Computed values

Co₂FeMo₆B₆ (Immm, orthorhombic) was studied in DFT-r2SCAN, where its shear modulus equals 189 GPa and its Young's modulus equals 472 GPa. Within r2SCAN+rVV10, Sn₇GaTl (P4̄3m, cubic) is found to have a shear modulus of 19 GPa and a Young's modulus of 51 GPa. TiBeLiF₇ (Cm, monoclinic) was studied in r2SCAN+U, where its shear modulus equals 19 GPa and its Young's modulus equals 44 GPa. Fe₃VScLu (P2₁3, cubic) was studied in DFT-r2SCAN, where its shear modulus equals 62 GPa and its Young's modulus equals 154 GPa. Within r2SCAN+rVV10, BiO2 (C2/c) is found to have a shear modulus of 52 GPa and a Young's modulus of 132 GPa. Fe6C (C2/m) was studied in DFT-r2SCAN, where its shear modulus equals 79 GPa and its Young's modulus equals 208 GPa. CuLuO₃ (Pna2₁, orthorhombic) was studied in r2SCAN+U, where its shear modulus equals 71 GPa and its Young's modulus equals 187 GPa. V₂Ni₂O₇ (Fdd2, orthorhombic) was studied in r2SCAN+U, where its shear modulus equals 21 GPa and its Young's modulus equals 58 GPa. Within DFT-r2SCAN, IrSi₂ (Fm3̄m, cubic) is found to have a shear modulus of 28 GPa and a Young's modulus of 81 GPa. Within DFT-r2SCAN, Rb₃Y₂As₃O₁₂ (C2/c, monoclinic) is found to have a shear modulus of 37 GPa and a Young's modulus of 96 GPa. Within DFT-r2SCAN, B2CO (Pmn21) is found to have a shear modulus of 166 GPa and a Young's modulus of 387 GPa. Measurements on Ge3N4 (Fd-3m) find a shear modulus of 188 GPa (laser ultrasonics). Within DFT-r2SCAN, Ge₃N₄ (Imma, orthorhombic) is found to have a shear modulus of 166 GPa and a Young's modulus of 405 GPa.